* NbPO5 (No. 129), strained +4.5% in shear between [001] and [100]: DFT-PBEsol hole mass (harmonic mean over directions) 2.156 m_e
* L12 TiPt3 (No. 221): rSCAN (remark: doubtful) density of states within about 0.2 eV of the Fermi level 0.346 states/eV per atom
* MgSc2GeO6 (No. 123): DFT-PBEsol computed smallest direct gap 1.894 eV
* Cd (No. 191): DFT-PBEsol volume 21.6 Å³ per atom [experimental value: Cd (P63/mmc): volume 21.59 Å³/atom (diffraction)]
* Rb3LiMnO4 (C2/c): PBE+U net moment 0.33 μB per atom
* BP (No. 166): PBE+D3(BJ) volume 11.5 Å³ per atom [experimental value: BP (F-43m): volume 11.68 Å³/atom (diffraction)]
* LaLuO3 (P21/m): DFT-PBEsol (remark: doubtful) hole mass (harmonic mean over directions) 5.385 m_e
* Ag3SbO3 (No. 161): PBE+D3 volume 15.3 Å³ per atom
* Zr2Co12AlSn11 (P-6m2): DFT-PBE largest spin moment on one atom 0.000 μB
* Ba2SrTi3O9 (No. 164), [11-20] axis strained uniaxially by -2%: DFT-PBE mean electron mass 0.58 electron masses
* ordered AlP0.4As0.4Sb0.2 (No. 160): DFT-PBEsol volume 23.1 Å³ per atom
* SrRuO3 (Imma): DFT-r2SCAN (remark: doubtful: it includes the strain energy of another functional's geometry) energy of formation -2.05 eV per atom
* Zn2HfSnN4 (No. 7), [010] axis strained uniaxially by -0.75%: PET-MAD-S 1.6 (machine-learned potential) volume 13.4 Å³ per atom
* Mo3Al5 (No. 47): DFT-PBEsol density of states within about 0.2 eV of the Fermi level 0.616 states/eV per atom
* Li6AsPO8 (No. 195): DFT-PBEsol volume 9.9 Å³ per atom
* In3Ag5O4 (No. 12): DFT-r2SCAN volume 19.2 Å³ per atom
* H2Se (No. 102): DFT (LDA) mean electron mass 0.22 electron masses
* Ge6TeS2Se3 (No. 8): DFT-PBE density 4.626 g/cm³, mean distance to the nearest neighbour 2.568 Å, lattice constant a 17.79 Å, lattice constant b 3.816 Å, lattice constant c 10.56 Å, β of the conventional cell 120.0 °
* ordered AsSeBr0.25Cl0.25I0.5, isolated sheet, uniaxial strain of +2.25% parallel to the shortest primitive vector, no Poisson relaxation: PET-OMAD-S+D3(BJ) (machine-learned potential) energy relative to the unstrained cell 2.523 meV/atom, uniaxial stress, positive in tension 1.185 N/m
* zinc-blende GaBi (F-43m), -1.6% uniaxial strain along [001]: DFT-PBEsol volume 31.6 Å³ per atom
* ordered CdS0.4Se0.6 (No. 119): PET-OMat-S (machine-learned potential) energy of formation -0.63 eV per atom
* KLaRu2O6 (No. 123), (100)-plane biaxial strain: -1%: DFT-PBEsol lattice constant c 7.563 Å, density 6.710 g/cm³, mean distance to the nearest neighbour 2.080 Å, shortest distance from K to its first shell of neighbours 2.791 Å, longest distance from K to its first shell of neighbours 2.897 Å, strain normal to the (100) plane 0.889 %
* Sr2TiMnO6 (No. 123), [100] axis strained uniaxially by +1%: DFT-PBEsol (remark: not the ground state) net moment 0.30 μB per atom
* Na2Sn2O3 (No. 166): SevenNet-0 (machine-learned potential) lowest optical phonon at the zone centre (negative if imaginary) -154.3 cm⁻¹